Calculated properties

## BiIn5Sn2 [Pbam]
hybrid DFT (HSE06) results
calculated band gap with spin-orbit coupling: 0.00 eV

## CdLi2Pb [F-43m]
DFT (r2SCAN) results
calculated band gap with spin-orbit coupling: 0.00 eV

## CaScPdPt [F-43m]
DFT (r2SCAN) results
calculated band gap with spin-orbit coupling: 0.00 eV

## B4Ca2Co3Ir2 [Fmmm]
DFT (r2SCAN) results
calculated band gap with spin-orbit coupling: 0.00 eV

## Br9Cs3Mg2Pu [P-3m1]
r²SCAN+rVV10 results
calculated band gap with spin-orbit coupling: 0.00 eV

## Ag4F10Pa [I4/m]
DFT (r2SCAN) results
calculated band gap with spin-orbit coupling: 0.00 eV

## Ba3Bi2O9Zn [P-3m1]
hybrid DFT (HSE06) results
calculated band gap with spin-orbit coupling: 0.00 eV

## RhSn2 [I4/mcm]
DFT (r2SCAN) results
calculated band gap with spin-orbit coupling: 0.00 eV
experiment: band gap 0 eV (C16, a metal, no gap)

## Ba5PuS6 [C2/m]
r²SCAN+rVV10 results
calculated band gap with spin-orbit coupling: 0.00 eV

## B2CPu [R-3m]
DFT (r2SCAN) results
calculated band gap with spin-orbit coupling: 0.00 eV
experiment: band gap 0 eV (a metal, no gap)

## AgAlAu2 [I4/mmm]
DFT (r2SCAN) results
calculated band gap with spin-orbit coupling: 0.00 eV

## FePt4W [P4/mmm]
DFT (r2SCAN) results
calculated band gap with spin-orbit coupling: 0.00 eV

## ScNi4Sb [F-43m]
DFT (r2SCAN) results
calculated band gap with spin-orbit coupling: 0.00 eV

## Cu2KSb2Y [P-3m1]
hybrid DFT (HSE06) results
calculated band gap with spin-orbit coupling: 0.00 eV

## IrSi2TcYb [I-4m2]
DFT (r2SCAN) results
calculated band gap with spin-orbit coupling: 0.00 eV

## BaSc2Sb2O [P4/mmm]
hybrid DFT (HSE06) results
calculated band gap with spin-orbit coupling: 0.00 eV

## CrMoPt14 [P4/mmm]
DFT (r2SCAN) results
calculated band gap with spin-orbit coupling: 0.00 eV

## LaGdTl6 [P4/mmm]
DFT (r2SCAN) results
calculated band gap with spin-orbit coupling: 0.00 eV

## HfMgZn3 [Cmcm]
DFT (r2SCAN) results
calculated band gap with spin-orbit coupling: 0.00 eV

## PtRu4Y5 [P4/mmm]
DFT (r2SCAN) results
calculated band gap with spin-orbit coupling: 0.00 eV

## Ba3CdO9Te2 [P-3m1]
hybrid DFT (HSE06) results
calculated band gap with spin-orbit coupling: 0.00 eV

## BHf2Ru6 [Fm-3m]
DFT (r2SCAN) results
calculated band gap with spin-orbit coupling: 0.00 eV

## La2Pt3AuSi4 [P-4m2]
DFT (r2SCAN) results
calculated band gap with spin-orbit coupling: 0.00 eV

## GaGeSb [R-3m]
hybrid DFT (HSE06) results
calculated band gap with spin-orbit coupling: 0.00 eV

## NaPd3Sn2 [P6mm]
DFT (r2SCAN) results
calculated band gap with spin-orbit coupling: 0.00 eV

## CrMn2Pt [I4/mmm]
DFT (r2SCAN) results
calculated band gap with spin-orbit coupling: 0.00 eV

## Au4KNa6 [P-6m2]
DFT (r2SCAN) results
calculated band gap with spin-orbit coupling: 0.00 eV

## Ba5Te6Y [C2/m]
r²SCAN+rVV10 results
calculated band gap with spin-orbit coupling: 0.00 eV

## Ba8Sr3CaW4O24 [P-1]
DFT (r2SCAN) results
calculated band gap with spin-orbit coupling: 3.34 eV

## HfTe4Tl4 [R-3]
hybrid DFT (HSE06) results
calculated band gap with spin-orbit coupling: 0.62 eV

## HfPt6Ti5 [Cmmm]
DFT (r2SCAN) results
calculated band gap with spin-orbit coupling: 0.00 eV

## WGa12Al6 [R-3]
DFT (r2SCAN) results
calculated band gap with spin-orbit coupling: 0.00 eV